Calculations on WMoO6 in Imma, orthorhombic (+3.6% uniaxial strain along [001]) with PET-OMAD-S (machine-learned potential) yield a volume per atom of 14.3 Å3/atom.
With DFT (PBEsol), we obtain for Al2PBi in P3m1, trigonal (+0.8% biaxial strain in the (11-20) plane) a volume per atom of 26.0 Å3/atom.
Calculations on Li4AgCl5 in R-3m, rhombohedral with DFT (LDA) yield a volume per atom of 16.4 Å3/atom.
Calculations on 3R-WS2 with GFN1-xTB (tight binding) yield a volume per atom of 16.9 Å3/atom. Experiment gives it a volume of 17.74 Å³/atom (diffraction).
With DFT (PBE), we obtain for Ag2Cu3NiSn2 in Pm a volume per atom of 16.0 Å3/atom.
With SevenNet-l3i5 (machine-learned potential), we obtain for Au2GaAlO4 in P-3m1, trigonal a volume per atom of 12.0 Å3/atom.
Calculations on AlB3N4 in Imm2, orthorhombic (at 2 GPa) with GFN1-xTB (tight binding) yield a volume per atom of 10.2 Å3/atom.
With MACE-MPA-0 (machine-learned potential), we obtain for InAlO3 in P63/mmc, hexagonal (+1% biaxial strain in the (0001) plane) a volume per atom of 11.4 Å3/atom.
With DFT (PBEsol), we obtain for GeSb2Se4 in I-4m2, tetragonal (at 1.5 GPa) a volume per atom of 24.8 Å3/atom.
With PBE+D3(BJ), we obtain for CdZnO2 in P4/mmm a volume per atom of 12.3 Å3/atom.
With PET-MAD-S 1.6 (machine-learned potential), we obtain for LiCuFBr in R3m, rhombohedral a volume per atom of 17.7 Å3/atom.
With DFT (PBEsol), we obtain for HfNbO4 in P-4m2, tetragonal a volume per atom of 10.6 Å3/atom.
With rSCAN, we obtain for WP in P-6m2, hexagonal a volume per atom of 14.5 Å3/atom. Measurements on WP (Pnma) find a volume of 14.39 Å³/atom (diffraction).
Calculations on TiMoIrAg in Pmm2, orthorhombic with DFT (LDA) yield a volume per atom of 14.9 Å3/atom.
Calculations on CdSc2S4 thiospinel with PET-MAD-S 1.6+D3(BJ) (machine-learned potential) yield a volume per atom of 22.0 Å3/atom.
With PBE+D3(BJ), we obtain for InB3N4 in Pmm2, orthorhombic a volume per atom of 11.2 Å3/atom.
With DFT (PBEsol), we obtain for Te in Pm-3m, cubic a volume per atom of 31.2 Å3/atom. Experimentally, Te (P3221) has a volume of 33.77 Å³/atom (diffraction).
Calculations on InGa5PAs5 in Cm, monoclinic (+3% biaxial strain in the (010) plane) with MACE-MPA-0+D3(BJ) (machine-learned potential) yield a volume per atom of 24.3 Å3/atom.
With DFT (PBEsol), we obtain for 2H delafossite CuAlO2 a volume per atom of 9.9 Å3/atom. In experiments on it, the volume is 9.99 Å³/atom (diffraction).
With DFT (r2SCAN), we obtain for V4GaS8 in F-43m, cubic a volume per atom of 17.6 Å3/atom. In experiments on it, the volume is 17.34 Å³/atom (diffraction).
With PBEsol+U, we obtain for WTiO4 in I-4m2, tetragonal (-1% biaxial strain in the (001) plane) a volume per atom of 10.9 Å3/atom.
Calculations on Al2B3N5 in R3m (+3% uniaxial strain along [0001]) with DFT (PBEsol) yield a volume per atom of 7.8 Å3/atom.
Calculations on NbMo3S8 in Imm2, orthorhombic (+1.6% biaxial strain in the (010) plane) with PBE+D3(BJ) yield a volume per atom of 18.0 Å3/atom.
With MACE-MPA-0 (machine-learned potential), we obtain for Ag5HgSbO6 in P-31c, trigonal a volume per atom of 15.2 Å3/atom.
With SevenNet-l3i5 (machine-learned potential), we obtain for Sr2Co2O5 in P4/mmm, tetragonal a volume per atom of 13.0 Å3/atom. As measured, Sr2Co2O5 (Ima2) has a volume of 13.36 Å³/atom (diffraction).
With MACE-MPA-0 (machine-learned potential), we obtain for YInN2 in C2/m, monoclinic a volume per atom of 14.0 Å3/atom.
Calculations on SnPtS4 in P2/m, monoclinic (at 2 GPa) with PET-OMat-S+D3(BJ) (machine-learned potential) yield a volume per atom of 19.0 Å3/atom.
Calculations on Cd2PbP2 in P-4m2, tetragonal with PET-MAD-S 1.6 (machine-learned potential) yield a volume per atom of 23.3 Å3/atom.
Calculations on ZnMnTe2 in Pmmm, orthorhombic (+2.25% biaxial strain in the (010) plane) with optB88-vdW yield a volume per atom of 24.5 Å3/atom.
Calculations on Fe5Co4Pd in P4/mmm (+1% biaxial strain in the (001) plane) with CHGNet 0.3.0 (machine-learned potential) yield a volume per atom of 11.9 Å3/atom.
With DFT (r2SCAN), we obtain for AlBa2NbO6 in P4/mmm, tetragonal a volume per atom of 12.9 Å3/atom.
Calculations on BaTb2Mn2O7 in C2/m, monoclinic with PBE+U yield a volume per atom of 13.1 Å3/atom. Experimentally, BaTb2Mn2O7 (C2/m) has a volume of 12.66 Å³/atom (diffraction).